First-principles data

With PBEsol0, we obtain for AlCaIrO$_{6}$ in P$\bar{3}$1c (keeping the BaIrAlO$_{6}$ lattice) (remark: doubtful) a calculated minimum direct band gap of 0.736 eV. With DFT (PBEsol), we obtain for Ga$_{6}$MnNi$_{5}$ in Immm (+2% (001) biaxial strain) (remark: not the ground state) a total magnetic moment per atom of 0.2 μB/atom. Calculations on AlNbO$_{6}$Pb$_{2}$ in Fm$\bar{3}$m with BEEF-vdW yield a hole conductivity effective mass (directional harmonic mean) of 0.480 m_e, a Voigt–Reuss–Hill shear modulus of 86.89 GPa, a Young's modulus E in the Hill approximation of 222.1 GPa, a stiffness matrix element C11 of 250.5 GPa and a stiffness matrix element C12 of 124.8 GPa. Calculations on SrSc2TiO6 in P4/mmm with DFT (PBEsol) yield an E$_{form}$ of -2.6 eV/atom. Calculations on CuSnBi in R-3m (at 3 GPa) with DFT-LDA yield a volume per atom of 22 Å^3/atom. With DFT (PBEsol), we obtain for LaPS in Pnma (uniaxial strain ∥ [100]: +1.5%) a calculated minimum direct band gap of 0.585 eV. With PET-OMat-S (machine-learned potential), we obtain for Ru$_{3}$Si$_{2}$Zn in P4/mmm a stiffness matrix element C44 of 80.48 GPa, a Voigt-Reuss-Hill Poisson ratio ν$_{VRH}$ of 0.306, a longitudinal acoustic velocity (polycrystalline average) of 6.101 km/s, a polycrystalline shear wave velocity of 3.227 km/s and an elastic Debye temperature θ$_{D}$ of 456.3 K. Calculations on La6CuAuAl6Si4 in P-62m with PET-MAD-S 1.6 (machine-learned potential) yield an E$_{form}$ of -0.6 eV/atom. With CAM-B3LYP, we obtain for calcium astatide in P$\bar{3}$m1 (+2% (0001) biaxial strain) a calculated minimum direct band gap of 6.383 eV. Calculations on Ca$_{5}$N$_{2}$SSe in Cm with r2SCAN meta-GGA yield a calculated bandgap energy of 1.8 eV. Calculations on niobium monoxide in Pm$\bar{3}$m with DFT-LDA yield a volume per atom of 12 Å^3/atom. Experimentally, NbO (Pm-3m) has a volume of 12.44 Å³/atom (diffraction). With HSE06 hybrid DFT, we obtain for Ag$_{2}$HgS$_{4}$Si in Pmn2$_{1}$ (-1.5% (001) biaxial strain) a longest Si bond length in the first coordination shell of 2.132 Å and a strain along the (001) plane normal of 1.191 %. Calculations on iron monosilicide in P6$_{3}$/mmc (starting model isostructural with NiAs) with DFT (PBEsol) yield a volume per atom of 11 Å^3/atom. Calculations on Pt$_{5}$Zn$_{3}$ in Pbam (keeping the Pt$_{5}$Al$_{3}$ lattice) with DFT (PBEsol) yield an elastic Debye temperature θ$_{D}$ of 281.4 K. Calculations on HfCr4Zn3 in P4/mmm with PET-OMat-S (machine-learned potential) (remark: not the ground state) yield a stiffness matrix element C44 of 76.16 GPa, a Voigt-Reuss-Hill Poisson ratio ν$_{VRH}$ of 0.269, a longitudinal acoustic velocity (polycrystalline average) of 4.621 km/s, a polycrystalline shear wave velocity of 2.597 km/s and an elastic Debye temperature θ$_{D}$ of 347.1 K. Calculations on ordered Ta$_{0.5}$Nb$_{0.5}$Al$_{3}$ in Amm2 with r2SCAN meta-GGA yield a density of 5.762 g cm⁻³, a mean distance to the closest neighbouring atom of 2.708 Å, a lattice constant a of 8.541 Å, a lattice parameter b of 5.423 Å and a unit-cell edge length c of 16.27 Å.